BeCd2Te3 in P3m1, +2.4% biaxial strain in the (0001) plane, other dimensions held
functional: DFT-HSE06
calculated lowest direct band-gap energy E_dir: 1.819 eV

BeHgZnTe₃ in #44
functional: PBEsol+SOC
calculated lowest direct band-gap energy E_dir: 0.494 eV

GaPTe2Se2 in P1
functional: mTASK
calculated lowest direct band-gap energy E_dir: 2.153 eV

RbNaZnSe₂ in #119
functional: RS-DDH
calculated lowest direct band-gap energy E_dir: 2.617 eV

SrCa₂O₃ in #164, at 3 GPa
functional: DSH
calculated lowest direct band-gap energy E_dir: 6.973 eV

Rb2Cu2HfS4 in C222
functional: HISS+SOC
calculated lowest direct band-gap energy E_dir: 4.058 eV

TiSnPtSe₆ in #149
functional: DFT-HSE06
calculated lowest direct band-gap energy E_dir: 1.116 eV

LiInTe2 in P-3m1, at 6 GPa
functional: DFT-r2SCAN
calculated lowest direct band-gap energy E_dir: 1.351 eV
expt.: LiInTe2 (chalcopyrite, I-42d) at ambient pressure: band gap = 1.46 eV

α-PbO2 in Pbcn, +0.5% uniaxial strain along [100]
functional: DFT-HSE06
calculated lowest direct band-gap energy E_dir: 0.351 eV
strain energy per atom: 0.115 meV atom⁻¹
uniaxial normal stress (compression negative): 0.510 GPa

LN-type zinc tin trioxide, uniaxially strained by +2.25% along [0001]
functional: r²SCAN+D3(BJ)-ATM
calculated lowest direct band-gap energy E_dir: 1.937 eV
expt.: unstrained ZnSnO3 (R3c): band gap = 3.4 eV

hexagonal germanium(IV) oxide
functional: DD-RSH-CAM
calculated lowest direct band-gap energy E_dir: 8.007 eV
expt.: band gap = 6.6 eV (hexagonal, quartz type)

ScInAu₂O₆ in #10
functional: evGW0@r²SCAN
calculated lowest direct band-gap energy E_dir: 2.586 eV

AlB2N3 in P-4m2, at 1.5 GPa
functional: DFT-PBEsol
calculated lowest direct band-gap energy E_dir: 3.201 eV

K2S in Fm-3m
functional: GW (G0W0 from LDA)
calculated lowest direct band-gap energy E_dir: 4.318 eV

Sr₃GeO₅ in #215, at 15 GPa
functional: TPSSh
calculated lowest direct band-gap energy E_dir: 3.741 eV

Cs₂SnHgBr₆ in #148, +2.4% (0001) biaxial strain
functional: evGW0@r²SCAN
calculated lowest direct band-gap energy E_dir: 2.242 eV

CuGa₃P₂Se₂ in #115
functional: DFT-PBEsol
calculated lowest direct band-gap energy E_dir: 0.435 eV

Fr₂AgAsCl₆ in #225, -2.4% (001) biaxial strain
functional: MS-B86bl
calculated lowest direct band-gap energy E_dir: 2.401 eV

K₃NbSe₄ in #217
functional: DFT-PBEsol
calculated lowest direct band-gap energy E_dir: 1.640 eV

Pb₄SnTe₅ in #166
functional: DFT-PBEsol
calculated lowest direct band-gap energy E_dir: 0.473 eV
expt.: Pb0.8Sn0.2Te (alloy, Fm-3m): band gap = 0.21 eV (300 K, p-type, electrolyte contact, near-surface region, capacitance-voltage extrapolation)

ScAl₂GaN₄ in #25
functional: DFT-HSE06
calculated lowest direct band-gap energy E_dir: 3.834 eV

PbCdBr2I2 in C2/m, +2.25% shear strain between [010] and [001]
functional: HSE06+D3
calculated lowest direct band-gap energy E_dir: 3.741 eV
strain energy per atom: 0.652 meV atom⁻¹
shear stress σ_s: 0.248 GPa

rock salt sodium bromide, uniaxially strained by -2% along [110]
functional: LDA+SOC
calculated lowest direct band-gap energy E_dir: 3.659 eV
expt.: unstrained NaBr (Fm-3m): optical gap = 6.7 eV (lowest absorption peak)

KRb₃Pt₂H₄ in #115, uniaxially strained by -2.4% along [100]
functional: ωB97X
calculated lowest direct band-gap energy E_dir: 6.861 eV